DFT results

## europium tungsten oxide EuWO₄ (I4₁/a, no. 88)
revPBE results
lattice constant a: 5.494 Å
lattice constant c: 12.143 Å
measured: a = 5.411, c = 11.936 Å (scheelite type)

## covellite CuS
vdW-DF2 results
lattice constant a: 3.932 Å
lattice constant c: 17.154 Å
measured: a = 3.796, c = 16.382 Å (covellite, single crystal, single-crystal XRD)

## Cd3As2 (I41/acd)
DFT-PBE results
lattice constant a: 12.873 Å
lattice constant c: 25.946 Å
measured: a = 12.633, c = 25.427 Å (100 K, diffraction)

## berthierite (FeSb₂S₄) (Pnma, no. 62)
PBE+U results
lattice constant a: 11.544 Å
lattice constant b: 3.809 Å
lattice constant c: 14.722 Å
measured: a = 11.385, b = 3.765, c = 14.147 Å (orthorhombic berthierite, Pnma setting, powder XRD, on the paper's own axes)

## BaSm2CuO5 (Pnma)
DFT-PBE results
lattice constant a: 12.444 Å
lattice constant b: 5.793 Å
lattice constant c: 7.396 Å
measured: a = 12.405, b = 5.744, c = 7.283 Å (diffraction, on the paper's own axes)

## Bi3O4Cl (C2/c)
LAK results
lattice constant a: 19.825 Å
lattice constant b: 5.749 Å
lattice constant c: 5.803 Å
cell angle β: 105.44 degrees

## type-I clathrate Cu₃Ba₄Ge₂₀
revPBE+D3 results
lattice constant a: 10.632 Å
measured: a = 10.676 Å (diffraction)

## full-Heusler TiRu₂Si
r²SCAN+D3 results
lattice constant a: 5.933 Å
measured: a = 5.96 Å (L2_1, powder, XRD Rietveld refinement)

## CdCl2-type NiI2 (R-3m)
r²SCAN+D4 results
lattice constant a: 3.939 Å
lattice constant c: 19.931 Å
measured: a = 3.929, c = 19.811 Å

## AgNbO3 (Pbcm)
r²SCAN+D3 results
lattice constant a: 5.548 Å
lattice constant b: 5.611 Å
lattice constant c: 15.544 Å
measured: a = 5.546, b = 5.603, c = 15.636 Å (292 K, diffraction, on the paper's own axes)

## sursassite Mn₂Al₃Si₃O₁₄H₃
r²SCAN+D4 results
lattice constant a: 8.614 Å
lattice constant b: 5.731 Å
lattice constant c: 9.653 Å
cell angle β: 109.10 degrees

## rock-salt YbSe (Fm-3m, no. 225)
DFT-r2SCAN results
lattice constant a: 5.823 Å
measured: a = 5.933 Å (B1)

## orthorhombic GeS (Pnma)
HSEsol results
lattice constant a: 10.367 Å
lattice constant b: 3.607 Å
lattice constant c: 4.290 Å
measured: a = 10.44, b = 3.65, c = 4.3 Å (diffraction, on the paper's own axes)

## intermetallic ErPdBi (F-43m, no. 216)
vdW-DF-cx results
lattice constant a: 6.597 Å
measured: a = 6.595 Å (300 K, powder X-ray diffraction)

## xenotime YbPO₄
BLYP results
lattice constant a: 6.991 Å
lattice constant c: 6.108 Å
measured: a = 6.809, c = 5.964 Å (diffraction)

## Ca5(BO3)3F (Cm)
HSEsol results
lattice constant a: 8.067 Å
lattice constant b: 15.931 Å
lattice constant c: 3.506 Å
cell angle β: 100.72 degrees
measured: a = 8.129, b = 16.051, c = 3.539 Å (diffraction structure determination, on the paper's own axes)

## KAsSe₂ (Cc, no. 9)
MS2 results
lattice constant a: 7.819 Å
lattice constant b: 10.883 Å
lattice constant c: 12.653 Å
cell angle β: 107.32 degrees

## potassium vanadium oxide KV₄O₁₀ (Cmcm, no. 63)
revTPSS results
lattice constant a: 3.680 Å
lattice constant b: 11.554 Å
lattice constant c: 19.078 Å
measured: a = 3.678, b = 11.612, c = 18.633 Å (diffraction, on the paper's own axes)

## PbFeO₄B (Pnma, no. 62)
rev-vdW-DF2 results
lattice constant a: 6.592 Å
lattice constant b: 5.936 Å
lattice constant c: 8.792 Å
measured: a = 6.984, b = 5.974, c = 8.345 Å (diffraction, on the paper's own axes)

## LiAlO2 (P41212)
PBE0 results
lattice constant a: 5.168 Å
lattice constant c: 6.234 Å
measured: a = 5.169, c = 6.267 Å (γ)

## rhombohedral BiI3 (R-3)
MS2 results
lattice constant a: 7.673 Å
lattice constant c: 21.948 Å
measured: a = 7.525, c = 20.72 Å (rhombohedral layered, hexagonal setting, X-ray diffraction)

## FeB-type HfSi (Pnma)
SCAN results
lattice constant a: 6.852 Å
lattice constant b: 3.745 Å
lattice constant c: 5.212 Å
measured: a = 6.889, b = 3.772, c = 5.223 Å (diffraction, on the paper's own axes)

## aluminum chloride AlCl₃ (C2/m, no. 12)
vdW-DF2 results
lattice constant a: 6.089 Å
lattice constant b: 10.533 Å
lattice constant c: 6.249 Å
cell angle β: 108.57 degrees
measured: a = 5.914, b = 10.234, c = 6.148 Å (diffraction structure refinement, on the paper's own axes)

## YNi2B2C (I4/mmm)
MS2 results
lattice constant a: 3.503 Å
lattice constant c: 10.460 Å
measured: a = 3.52 Å (approximate)

## USi2 (I41/amd)
PBE+D3 results
lattice constant a: 3.857 Å
lattice constant c: 14.022 Å
measured: a = 3.98 Å (X-ray diffraction)

## cubic BaF2 (Fm-3m)
DFT-r2SCAN results
lattice constant a: 6.226 Å
measured: a = 6.2 Å (cF12)

## thallium niobium sulfide Tl₄Nb₂S₁₁ (P-1, no. 2)
HSEsol results
lattice constant a: 7.830 Å
lattice constant b: 8.909 Å
lattice constant c: 13.100 Å
cell angle α: 72.61 degrees
cell angle β: 88.90 degrees
cell angle γ: 85.25 degrees

## L21 GaTiNi₂
DFT-PBEsol results
lattice constant a: 5.811 Å
measured: a = 5.88 Å (diffraction)

## B27 FeB
DFT-PBEsol results
lattice constant a: 5.314 Å
lattice constant b: 2.936 Å
lattice constant c: 3.953 Å
measured: a = 5.51, b = 2.95, c = 4.06 Å (powder, room-temperature XRD, on the paper's own axes)

## rubidium lead bromide RbPb₂Br₅ (I4/mcm, no. 140)
vdW-DF-cx results
lattice constant a: 8.369 Å
lattice constant c: 14.390 Å
measured: a = 8.445, c = 14.593 Å (tetragonal (NH4)Pb2Br5 type, 300 K, synchrotron X-ray powder diffraction)

## cubic Laves phase Al₂Ce
LAK results
lattice constant a: 8.074 Å
measured: a = 8.06 Å (C15 (Cu2Mg type), diffraction)

## calomel (HgCl)
DFT-r2SCAN results
lattice constant a: 4.518 Å
lattice constant c: 11.065 Å
measured: a = 4.459, c = 11 Å (tetragonal)